First-principles data

Task: estimate the HSE06+D3 result for Al8C5S2 (space group R-3m).
Answer: average volume per atom 13.0 Å^3/atom

Task: estimate the HSE06 result for Cs2Li2HfO4 (space group Cmce).
Answer: theoretical Eg 4.69 eV

Q: What does r²SCAN give for aluminum orthoborate (space group C2/c)?
A: The theoretical Eg is 7.46 eV.

Task: estimate the r²SCAN result for CoMn3N4 (space group Pm-3m).
Answer: bulk elastic modulus 234 GPa

Q: What does HSE06 give for Hg2Mo2O7 (space group P-1)?
A: The theoretical direct band gap is 3.18 eV and the theoretical band gap with SOC is 3.07 eV.

Q: What does r2SCAN+U give for CrMoSiO6 (space group P42nm)?
A: The shear modulus of elasticity is 146 GPa and the modulus of elasticity in tension is 370 GPa.

Q: What does r²SCAN give for the Sc5TiB8O2(102) surface (space group P2/m)?
A: The surface energy σ is 2.32 J/m2.

Task: estimate the Boltzmann equation in r2SCAN+U result for KTl3Cu4O4 (space group Cm) (temperature: 300).
Answer: average lattice thermal conductivity at 300 K from the Boltzmann transport equation with r2SCAN+U 0.59 W/m-K, κ_lat along the lowest-conductivity axis (T = 300 K, BTE, r²SCAN+U) 0.49 W/m-K, κ_lat anisotropy ratio (max/min) at 300 K from BTE calculations using r2SCAN with a Hubbard U correction 1.33, average phonon linewidth-to-frequency ratio at 300 K from the Boltzmann transport equation with r2SCAN+U 6.51 % and coherence fraction κC/κL at 300 K (r2SCAN+U, BTE) 30.60 %

Task: estimate the r²SCAN result for Li2Ru6Ag5Ge2Si3 (space group P4/mmm).
Answer: D_calc 9.14 g cm⁻³, energy relative to competing phases 99 meV/atom, cohesive energy per atom 4.54 eV/atom and density of states at the Fermi level 0.37 per eV per atom

Q: What does r²SCAN give for the SrPt2Si(01-15) surface (space group R-3m)?
A: The work function φ is 3.53 eV.

Task: estimate the r²SCAN result for TiW6Re3 (space group R-3m).
Answer: D_calc 18.32 g cm⁻³, energy relative to competing phases 14 meV/atom, cohesive energy per atom 7.66 eV/atom and density of states at the Fermi level 0.40 per eV per atom

Task: estimate the r²SCAN result for NaScSi (space group P4/nmm).
Answer: formation enthalpy -0.31 eV/atom

Q: What does r²SCAN give for NbCu7 (space group Fm-3m)?
A: The average volume per atom is 12.6 Å^3/atom.

Q: What does r2SCAN+rVV10 give for the ordered Mg0.2Hg0.8Se(001) surface (space group I-4m2)?
A: The surface energy σ is 0.25 J/m2.

Task: estimate the r²SCAN result for TiGe2O6 (space group P42/mnm).
Answer: average volume per atom 9.7 Å^3/atom

Task: estimate the HSE06 result for (NH4)3Pb3BiTe4F4 (space group P3m1).
Answer: theoretical direct band gap 1.10 eV

Q: What does r²SCAN give for Pb2MnO4 (space group P42/mbc)?
A: The bulk elastic modulus is 73 GPa.

Q: What does r2SCAN, from the optical spectrum give for Li15Al2N2 (space group P3m1)?
A: The ωp,intra is 5.08 eV.

Q: What does Boltzmann equation in PET-MAD, on a structure that the potential relaxed and DFT didn't give for HfB4O8 (space group P-31m) (temperature: 300)?
A: The proportion of lattice thermal conductivity due to interband phonon tunnelling at 300 K (Boltzmann transport, machine-learned interatomic potential) is 4.06 %, the relative weight of the four-phonon channel in the scattering of phonons that carry heat, from MLIP-based Boltzmann transport at 300 K is 3.6 %, the phonon mean free path at 50% cumulative lattice thermal conductivity at 300 K (BTE, machine-learning potential) is 15.7 nm, the κph(300 K) along a from Boltzmann transport with a machine-learned force field is 14.04 W/m-K, the bb component of the lattice thermal conductivity tensor at 300 K (BTE with MLIP force constants) is 14.04 W/m-K and the κL,c(300 K) from MLIP + phonon BTE is 14.74 W/m-K.

Task: estimate the Eliashberg theory (on r2SCAN's linear response, with PBEsol's spin-orbit correction) result for Sc4Pt4Sb3Te (space group P-43m) (spin-orbit: if heavy).
Answer: Tc (iso. Eliashberg, r2SCAN, incl. any SOC correction) 3.8 K, superconducting transition temperature from anisotropic Eliashberg theory in r2SCAN, including any correction for spin-orbit coupling 4.3 K, EPC constant λ (r2SCAN, SOC-corrected where applicable) 0.73, α²F-weighted log-average phonon energy from r2SCAN, including any correction for SOC 11.7 meV, Sommerfeld constant from r2SCAN with any spin-orbit coupling correction included 27.35 mJ/(mol K²) and clean-limit λL (r2SCAN, SOC-corrected where applicable) 129 nm

Task: estimate the r²SCAN result for NiGa (space group P6/mmm).
Answer: spin polarization of the current (negative for minority spin) 0.00 %, ωp,min over all directions 3.10 eV, largest principal plasma frequency 8.67 eV, resistivity scaling figure of merit ρ0 × λ 11.7 10⁻¹⁶ Ω m², best-axis resistivity scaling figure of merit ρ0 × λ 5.2 10⁻¹⁶ Ω m² and worst-axis ρλ product 30.8 10⁻¹⁶ Ω m²

Task: estimate the r²SCAN result for the (0001) surface of Ti7Al (space group P-6m2).
Answer: surface energy σ 2.09 J/m2

Q: What does r²SCAN give for Fe6As4O15 (space group P-1)?
A: The bulk elastic modulus is 54 GPa.

Task: estimate the r2SCAN+rVV10 result for the ScAsTe3(001) surface (space group Pnma).
Answer: ionization potential 5.16 eV

Q: What does r²SCAN give for the LiNb6Ir(111) surface (space group Pm-3)?
A: The surface energy σ is 2.25 J/m2.

Q: What does r2SCAN+rVV10 give for Tl2TaNb2S6 (space group R32)?
A: The formation enthalpy is -1.15 eV/atom.

Task: estimate the r2SCAN+rVV10 result for Hf4Zr6Ir9AuGe2Sb8 (space group Cm).
Answer: magnetic moment per atom 0.00 μB per atom

Task: estimate the r²SCAN result for ThPt15In2Sn2 (space group P4/mmm).
Answer: magnetic moment per atom 0.00 μB per atom

Task: estimate the r²SCAN result for InS (space group Pnnm).
Answer: average volume per atom 24.8 Å^3/atom
In experiments on it, the volume is 23.29 Å³/atom (diffraction).

Q: What does PBEsol, from the Fermi surface give for MgZn2Al2Ge2 (space group P-3m1)?
A: The mean free-carrier plasma frequency ωpl is 4.28 eV.

Task: estimate the RPBE against the same mixture relaxed again result for Sc3SiB5 (space group R32) (compare: mixture).
Answer: ΔE_RPBE vs. competing-phase mixture 41 meV/atom

Task: estimate the HSE06 result for gold monosulfide (space group C2/m).
Answer: theoretical Eg 0.98 eV